Task: estimate the r²SCAN+U result for CoSiF6 (space group R-3).
Answer: shear modulus 38.2 GPa, Young's modulus 86.1 GPa, Poisson ratio 0.13, density 3.75 g/cm³, hydrostatic bulk modulus 33.9 GPa and universal anisotropy index 3.3

When K2WO4 (C2/m) is measured, the density is 4.208 g/cm³ (monoclinic).
Task: estimate the DFT-r2SCAN result for potassium tungstate (K2WO4) (space group C2/m, #12).
Answer: shear modulus 10.1 GPa, Young's modulus 27.4 GPa, Poisson ratio 0.36, density 4.24 g/cm³, hydrostatic bulk modulus 32.1 GPa and universal anisotropy index 3.5

Task: estimate the DFT-r2SCAN result for Ti2FePdBi2 (space group I-42d, #122).
Answer: shear modulus 42.0 GPa, Young's modulus 109 GPa, Poisson ratio 0.30, density 9.38 g/cm³, hydrostatic bulk modulus 91.8 GPa and universal anisotropy index 0.05

Task: estimate the DFT-r2SCAN result for LaPt4B (space group P6/mmm).
Answer: shear modulus 70.7 GPa, Young's modulus 189 GPa, Poisson ratio 0.34, density 15.4 g/cm³, hydrostatic bulk modulus 192 GPa and universal anisotropy index 0.27

Q: What does DFT-r2SCAN give for CuPdAsSe2 (space group Cmc21, #36)?
A: The shear modulus is 30.0 GPa, the Young's modulus is 81.3 GPa, the Poisson ratio is 0.35, the density is 6.81 g/cm³, the hydrostatic bulk modulus is 92.2 GPa and the universal anisotropy index is 0.73.

Q: What does r²SCAN+rVV10 give for Y3MnTe (space group P21/m)?
A: The shear modulus is 31.7 GPa, the Young's modulus is 80.2 GPa, the Poisson ratio is 0.27, the density is 5.51 g/cm³, the hydrostatic bulk modulus is 57.1 GPa and the universal anisotropy index is 0.33.

Task: estimate the DFT-r2SCAN result for Mo2Rh (space group I4/mmm, #139).
Answer: shear modulus 73.9 GPa, Young's modulus 204 GPa, Poisson ratio 0.38, density 10.9 g/cm³, hydrostatic bulk modulus 280 GPa and universal anisotropy index 9.2

Task: estimate the DFT-r2SCAN result for LaCu2In2 (space group I4/mmm, #139).
Answer: shear modulus 35.5 GPa, Young's modulus 92.7 GPa, Poisson ratio 0.31, density 7.71 g/cm³, hydrostatic bulk modulus 80.0 GPa and universal anisotropy index 0.45

Q: What does r²SCAN+U give for MnZrO4 (space group P2/c, #13)?
A: The shear modulus is 99.8 GPa, the Young's modulus is 256 GPa, the Poisson ratio is 0.28, the density is 5.64 g/cm³, the hydrostatic bulk modulus is 185 GPa and the universal anisotropy index is 0.75.

Task: estimate the DFT-r2SCAN result for Ba2ZnAl4Si3 (space group P-4m2, #115).
Answer: shear modulus 39.5 GPa, Young's modulus 97.3 GPa, Poisson ratio 0.23, density 4.05 g/cm³, hydrostatic bulk modulus 60.2 GPa and universal anisotropy index 0.47

Task: estimate the DFT-r2SCAN result for ScPtSn (space group P-62c, #190).
Answer: shear modulus 60.7 GPa, Young's modulus 158 GPa, Poisson ratio 0.30, density 10.2 g/cm³, hydrostatic bulk modulus 128 GPa and universal anisotropy index 0.40

Task: estimate the DFT-r2SCAN result for Y5In4Ga (space group P4/mmm).
Answer: shear modulus 26.4 GPa, Young's modulus 69.3 GPa, Poisson ratio 0.32, density 6.29 g/cm³, hydrostatic bulk modulus 62.8 GPa and universal anisotropy index 3.9

Task: estimate the DFT-r2SCAN result for Sr2Ni3CuGe4 (space group P-4m2, #115).
Answer: shear modulus 44.6 GPa, Young's modulus 115 GPa, Poisson ratio 0.29, density 6.70 g/cm³, hydrostatic bulk modulus 92.1 GPa and universal anisotropy index 0.46

Q: What does DFT-r2SCAN give for Sc4Cu3Ga (space group R-3m, #166)?
A: The shear modulus is 43.6 GPa, the Young's modulus is 113 GPa, the Poisson ratio is 0.30, the density is 5.25 g/cm³, the hydrostatic bulk modulus is 93.6 GPa and the universal anisotropy index is 0.83.

Q: What does r²SCAN+rVV10 give for Ca2ZnSbP (space group P21/m, #11)?
A: The shear modulus is 22.1 GPa, the Young's modulus is 56.3 GPa, the Poisson ratio is 0.27, the density is 3.77 g/cm³, the hydrostatic bulk modulus is 38.7 GPa and the universal anisotropy index is 1.9.

Task: estimate the DFT-r2SCAN result for DyCu4In (space group F-43m, #216).
Answer: shear modulus 58.9 GPa, Young's modulus 151 GPa, Poisson ratio 0.29, density 9.61 g/cm³, hydrostatic bulk modulus 118 GPa and universal anisotropy index 0.15

Measurements on TiSb2 (I4/mcm) find a bulk modulus of 91 GPa (CuAl2-type, resonant ultrasound spectroscopy).
Task: estimate the DFT-r2SCAN result for titanium diantimonide (TiSb2) (space group I4/mcm, #140).
Answer: shear modulus 55.3 GPa, Young's modulus 139 GPa, Poisson ratio 0.26, density 7.44 g/cm³, hydrostatic bulk modulus 93.7 GPa and universal anisotropy index 0.34

Task: estimate the DFT-r2SCAN result for MoRh3Ga2 (space group P4/mmm, #123).
Answer: shear modulus 100 GPa, Young's modulus 263 GPa, Poisson ratio 0.32, density 10.9 g/cm³, hydrostatic bulk modulus 240 GPa and universal anisotropy index 1.1

Task: estimate the DFT-r2SCAN result for YPS (space group Pnma, #62).
Answer: shear modulus 55.8 GPa, Young's modulus 137 GPa, Poisson ratio 0.23, density 4.20 g/cm³, hydrostatic bulk modulus 85.4 GPa and universal anisotropy index 0.36

Q: What does DFT-r2SCAN give for Ca2Mg3Al (space group R-3m, #166)?
A: The shear modulus is 26.1 GPa, the Young's modulus is 63.3 GPa, the Poisson ratio is 0.21, the density is 1.90 g/cm³, the hydrostatic bulk modulus is 36.7 GPa and the universal anisotropy index is 0.32.

Task: estimate the DFT-r2SCAN result for V2Co3Ni3 (space group Pmmm).
Answer: shear modulus 121 GPa, Young's modulus 301 GPa, Poisson ratio 0.25, density 8.65 g/cm³, hydrostatic bulk modulus 199 GPa and universal anisotropy index 0.76

Q: What does DFT-r2SCAN give for V2MoRh (space group Cmcm, #63)?
A: The shear modulus is 105 GPa, the Young's modulus is 273 GPa, the Poisson ratio is 0.30, the density is 8.98 g/cm³, the hydrostatic bulk modulus is 228 GPa and the universal anisotropy index is 0.02.

Q: What does DFT-r2SCAN give for Sc2MgGa (space group P4/mmm, #123)?
A: The shear modulus is 38.6 GPa, the Young's modulus is 96.8 GPa, the Poisson ratio is 0.25, the density is 3.69 g/cm³, the hydrostatic bulk modulus is 65.0 GPa and the universal anisotropy index is 2.9.

Task: estimate the r²SCAN+rVV10 result for BaSrBi4 (space group Pm, #6).
Answer: shear modulus 18.4 GPa, Young's modulus 46.5 GPa, Poisson ratio 0.26, density 8.23 g/cm³, hydrostatic bulk modulus 31.9 GPa and universal anisotropy index 0.39